Simulation summary

crystal, space group, system, observed, method, calculated band-gap energy [eV]
orthorhombic Ga₂AlPAs₂, "Imm2, orthorhombic", "(010) surface plane, film thickness 5.9 Å", -, HSE06@PBE, 0.94
orthorhombic LiAgF₂, "Pmn2₁, orthorhombic", -, -, HSE06@PBE, 2.93
monoclinic HfSnO₄, "P2/c, monoclinic", -, -, HSE06@PBE, 4.93
monoclinic Ge₅STe₄, "Cm, monoclinic", "(010) surface plane, film thickness 4.2 Å", -, HSE06@PBE, 1.24
orthorhombic Cs₂LiVO₄, "Cmc2₁, orthorhombic", -, "optical gap 3.7 eV (at an unstated temperature, by diffuse reflectance, on a polycrystalline sample)", PBE0, 6.33
RhSi, -, "thin film exposing the (010) face, ~9 Å thick", -, DFT (LDA), 0.00
orthorhombic PbSe, "Cmcm, orthorhombic", "two-dimensional crystal, 2 monolayers", bulk PbSe (Fm-3m): band gap 0.28 eV (direct), LDA (VWN), 0.99
Pb2SnSeTe2, P-3m1, "(10-10) surface, 15.7 Å film", -, DFT-HSE06, 0.88
orthorhombic Ta₃Ti, "Cmmm, orthorhombic", "(010) surface plane, film thickness 9.3 Å", -, revPBE, 0.00
tetragonal ZrHfC₂, "P4/mmm, tetragonal", -, -, DFT-PBEsol, 0.00
tetragonal In₂AlNSb₂, "I4̄m2, tetragonal", "(100) surface plane, film thickness 4.1 Å", -, DFT-PBE, 0.00
trigonal SrMg₂N₂, "P3̄m1, trigonal", -, -, DFT-HSE06, 2.76
rhombohedral Zr₃NbC₄, "R3̄m, rhombohedral", "(112̄0) surface plane, film thickness 6.6 Å", -, DFT (LDA), 0.00
Hf₆Se₁₀TeS, -, two-dimensional crystal, -, DFT-HSE06, 1.18
tetragonal Li₂CaSi, "P4/mmm, tetragonal", "(110) surface plane, film thickness 7.5 Å", -, DFT-PBE, 0.00
ZrTi5N6, C2/m, "(100) surface, 12.8 Å film", -, DFT-PBEsol, 0.00